Formula & Symmetry & Case & observed & Method & Remark & Result \\
\hline
MoHfC(11-20) surface & #156 & 7.8 Å thick & - & RPBE & - & vacuum work function 3.26 eV \\
SnPb2Se3(100) surface & #71 & 8.5 Å thick & - & r2SCAN meta-GGA & - & avg. NN distance r_NN 2.797 Å; film thickness (nucleus to nucleus) 6.645 Å; minimum atomic pair distance r_min 2.737 Å \\
L10 AuCu & P4/mmm & Ag substituting for Cu, 25% Ag & - & DFT (PBE) & - & electronic DOS in a window of about ±0.4 eV centered on the Fermi energy 0.277 states/eV per atom \\
zinc blende TaC(110) surface & - & 8.4 Å thick & TaC (phase not stated): mean surface energy = 1.29 J/m² (1373 K) & PET-OMat-S (machine-learned potential) & - & γ_surf 2.04 J/m2 \\
NaSnP & Cmc21 & S substituting for P, under +1% of biaxial strain in the (10-10) plane (on the ordered crystal's own axes), 1 in 8 & - & DFT (PBE) & doubtful & net magnetic moment of the simulation cell (spin only) 0.288 μ_B; maximum local spin moment 0.038 μ_B \\
MgCaSi & #62 & neutral Mg vacancy (VMg), 24-atom supercell & - & DFT (PBEsol) & - & mean outward displacement of first-shell atoms from the defect site 0.052 Å; largest host-atom relaxation distance 0.227 Å \\
PbSnBa2O6(100) surface & #87 & 8.9 Å thick & - & SevenNet-l3i5 (machine-learned potential) & - & γ_surf 0.83 J/m2 \\
Al2NiRh(110) surface & #123 & 8.3 Å thick & - & r2SCAN meta-GGA & - & γ_surf 1.80 J/m2 \\
Pb3SSeTe(11-20) surface & #156 & 6.6 Å thick & - & r2SCAN meta-GGA & - & electron affinity (EA) 3.92 eV \\
Co2Ni3Si10 & Immm & - & - & AM05 & doubtful: it includes the strain energy of another functional's geometry & heat of formation -0.56 eV atom⁻¹ \\
Ga2AlN3 & Imm2 & Hg substituting for Ga, 1 in 10 & - & r2SCAN meta-GGA & - & net magnetic moment of the simulation cell (spin only) 1 μ_B; maximum local spin moment 0.187 μ_B \\
ZnCdO2(11-20) surface & #160 & 8.4 Å thick & - & DFT (PBE) & - & electron affinity (EA) 4.86 eV \\
SnHfS2Se2 & #156 & neutral Sn vacancy (VSn), 24-atom supercell & - & DFT-LDA & - & computed largest energy gap near the Fermi level 0.530 eV; computed energy of the lowest unoccupied state relative to the highest occupied state 0.530 eV \\
D03 AlFe3(110) surface & - & 4.1 Å thick & - & DFT (PBE) & - & γ_surf 2.10 J/m2 \\
MgSiO3(100) surface & #12 & 20.7 Å thick & - & DFT-LDA & - & VBM depth below vacuum 6.86 eV \\
Al3Ga2InN6 & #8 & neutral Ga vacancy (VGa) (site 2 of 2), supercell size: 36 atoms, reference: pure elements & - & PET-OMat-S (machine-learned potential) & - & formation energy 6.94 eV \\
3R-MoSe2 & R3m & sheet, 3 layers & - & DFT-LDA & doubtful & electron affinity (EA) 4.38 eV \\
Sn2Ni3Sb2 & #12 & - & - & r2SCAN meta-GGA & - & electronic DOS in a window of about ±0.2 eV centered on the Fermi energy 0.370 states/eV per atom \\
W4Te5Se3 & - & 2D form & - & PET-OMAD-S+D3(BJ) (machine-learned potential) & - & heat of formation -0.04 eV atom⁻¹ \\
MnAs(100) surface & #62 & 8.1 Å thick & - & DFT (PBEsol) & - & vacuum work function 4.88 eV \\
zinc blende GaP & #216 & - & volume = 20.24 Å³/atom (diffraction) & PBE+D3(BJ) & - & V/N 20.7 A^3/atom \\
Li2O(111) surface & #225 & 10.5 Å thick & - & DFT (PBEsol) & doubtful: it includes the strain energy of another functional's geometry & γ_surf 0.60 J/m2 \\
CuPt-ordered InAlP2 & R3m & - & In0.5Al0.5P (zincblende random alloy, F-43m): smallest direct gap = 2.6 eV (film, low-temperature optical absorption) & DFT-LDA & - & computed largest energy gap near the Fermi level 1.242 eV; computed energy of the lowest unoccupied state relative to the highest occupied state 1.242 eV \\
Al3AgLi2O6 & #12 & neutral Li on the Al site (LiAl) (site 1 of 2), supercell size: 36 atoms, reference: pure elements & - & SCAN & doubtful: it includes the strain energy of another functional's geometry & formation energy 5.00 eV \\